Computed values

formula & symmetry & case & functional & remark & result & experiment \\
\hline
ordered Ga$_{0.8}$Al$_{0.2}$P & I-4m2, No. 119 & 4.5 GPa & HSE06 & - & calculated minimum direct energy gap 2.205 eV; median optical excitation energy 5.582 eV & - \\
Zn$_{5}$HgSe$_{3}$Te$_{3}$ & P3m1, No. 156 & fixed Cd$_{5}$HgSe$_{3}$Te$_{3}$ cell & HSE06 & - & calculated minimum direct energy gap 0.681 eV & - \\
C$_{2}$N$_{2}$Se & Cmce, No. 64 & 6 GPa & HSE06+D3(BJ) & - & calculated minimum direct energy gap 4.107 eV & - \\
Ag$_{6}$GeSO$_{8}$ & I4$_{1}$/amd, No. 141 & - & HSE06 & - & calculated minimum direct energy gap 0.792 eV & - \\
ScHfTaO$_{6}$ & P-31c, No. 163 & -2.25% (0001) biaxial strain & HSE06 & - & calculated minimum direct energy gap 5.466 eV; E$_{strained}$ − E$_{unstrained}$ 16.23 meV atom⁻¹; average in-plane normal stress (+ tensile, − compressive) -9.789 GPa & - \\
beta-Ga2Se3 & Cc & +1.8% shear strain between [100] and [010] & HSE06 & - & calculated minimum direct energy gap 2.117 eV & unstrained Ga2Se3 (β, Cc): band gap 1.98 eV (300 K, electrical) \\
C$_{16}$H$_{22}$O$_{8}$ & P-1, No. 2 & - & r2SCANh & - & calculated minimum direct energy gap 3.601 eV & - \\
LiLu$_{2}$NbO$_{6}$ & P2$_{1}$/c, No. 14 & - & HSE06 & - & calculated minimum direct energy gap 5.236 eV & - \\
C$_{22}$H$_{14}$ & P-1, No. 2 & 2 GPa & LDA & - & calculated minimum direct energy gap 0.451 eV & C22H14 (P-1) at ambient pressure: optical gap 1.84 eV (single crystal, 20 K, transmission EELS) \\
SnGa$_{4}$S$_{7}$ & Pc, No. 7 & -2% (001) biaxial strain & HSE06 & - & calculated minimum direct energy gap 3.649 eV & unstrained SnGa4S7 (Pc): band gap 3.1 eV \\
Li4Sr4As3P & Pm & at 3 GPa & HSE03 & - & calculated minimum direct energy gap 1.464 eV & - \\
C$_{2}$N$_{2}$Te & Cmce, No. 64 & 4.5 GPa & rVV10 & - & calculated minimum direct energy gap 2.494 eV & - \\
Y$_{2}$S$_{3}$ & Fddd, No. 70 & fixed Sc$_{2}$S$_{3}$ cell & HSE06 & - & calculated minimum direct energy gap 1.867 eV; median optical excitation energy 6.633 eV & unstrained Y2S3 (monoclinic, P21/m): band gap 2.58 eV \\
Rb$_{3}$TaSe$_{4}$ & I-43m, No. 217 & - & HSE03 & - & calculated minimum direct energy gap 2.775 eV; m$_{h}$* (harmonic average over directions) 1.266 m0 & - \\
SnF4 & C2/c & at 4 GPa & HISS & - & calculated minimum direct energy gap 6.831 eV & - \\
AgCuZnSiSe$_{4}$ & I-4, No. 82 & - & SCAN0 & - & calculated minimum direct energy gap 2.264 eV; median optical excitation energy 6.835 eV & - \\
SrMgZnF$_{6}$ & P312, No. 149 & +1% biaxial (0001) strain at constant perpendicular cell length & DSH & - & calculated minimum direct energy gap 11.88 eV & - \\
NiCdF6 & R-3 & -1% uniaxial strain along [0001] & mBJ & - & calculated minimum direct energy gap 3.613 eV & - \\
BaRa$_{2}$Al$_{3}$Si$_{3}$H$_{3}$ & R3, No. 146 & - & PBEsol & - & calculated minimum direct energy gap 1.071 eV & - \\
chalcopyrite CdGeAs2 & I-42d & -3.6% biaxial strain in the (100) plane & TASK & - & calculated minimum direct energy gap 0.642 eV & unstrained CdGeAs2 (I-42d): band gap 0.53 eV (0 K) \\
BaZrO3 & I4/mcm & - & WC & - & calculated minimum direct energy gap 3.140 eV & BaZrO3 (cubic perovskite, Pm-3m): smallest direct gap 4.89 eV (UV-visible transmittance) \\
C$_{4}$H$_{8}$N$_{2}$O$_{2}$Se & P-1, No. 2 & under uniaxial strain of -3% in the [010] direction & HSE06+D3 & - & calculated minimum direct energy gap 3.462 eV; m$_{h}$* (harmonic average over directions) 3.802 m0; axial stress under uniaxial loading (tensile positive) -0.237 GPa & - \\
Ga$_{4}$Al$_{3}$P$_{6}$As & R3m, No. 160 & - & PBEsol & - & calculated minimum direct energy gap 1.515 eV & - \\
SiI$_{3}$ & R-3, No. 148 & - & HSE06+D3 & - & calculated minimum direct energy gap 4.024 eV; Voigt–Reuss–Hill shear modulus 2.42 GPa; E$_{VRH}$ 6.09 GPa; elastic constant C$_{11}$ 8.68 GPa; elastic constant C$_{12}$ 2.44 GPa; elastic constant C$_{13}$ 1.54 GPa & - \\
LaYSc$_{2}$O$_{6}$ & P4/mmm, No. 123 & - & HSE06 & - & calculated minimum direct energy gap 4.042 eV & - \\
TlVBr6 & F-43m & - & HSE06 & - & calculated minimum direct energy gap 1.255 eV; median optical excitation energy 3.911 eV & - \\
ZnS & P3m1, No. 156 & - & SCAN0 & - & calculated minimum direct energy gap 4.369 eV & ZnS (sphalerite, F-43m): band gap 3.6 eV (at Γ) \\
Al$_{7}$P$_{4}$Sb$_{3}$ & R3, No. 146 & -1% (11-20) biaxial strain & PBEsol & - & calculated minimum direct energy gap 1.436 eV & - \\
CsYbSe$_{2}$ & P6$_{3}$/mmc, No. 194 & - & PBEsol & 4f levels left out & calculated minimum direct energy gap 2.452 eV & - \\
Ba$_{2}$TlNbO$_{6}$ & R-3, No. 148 & uniaxially strained by +1.6% along [0001], zero transverse strain & HSE06 & - & calculated minimum direct energy gap 3.800 eV; E$_{strained}$ − E$_{unstrained}$ 2.578 meV atom⁻¹; axial stress under uniaxial loading (tensile positive) 3.431 GPa & - \\
KNbO3 & Pm-3m & at 4 GPa & HSE06 & - & calculated minimum direct energy gap 3.612 eV & - \\
Pb3Cd3SSe5 & P3m1 & - & HSE06 & - & calculated minimum direct energy gap 1.204 eV; m$_{h}$* (harmonic average over directions) 0.469 m0 & - \\